First-principles data

## ordered Na0.5Li0.5ScS2 (space group P3m1, #156), under an applied pressure of 8 GPa
DFT-r2SCAN results
volume per atom: 17 A^3/atom

## LaCu2BiO2Te2 (space group Cmm2, #35)
DFT-r2SCAN results
volume per atom: 20 A^3/atom

## KUCuS3 (space group Cmcm)
DFT-r2SCAN results
volume per atom: 24 A^3/atom
lab value: volume = 23.66 Å³/atom (293 K, diffraction)

## TiSn2Te6 (space group R-3, #148), R-3 configuration, 67% heteroatomic pairs
rev-vdW-DF2 results
volume per atom: 30 A^3/atom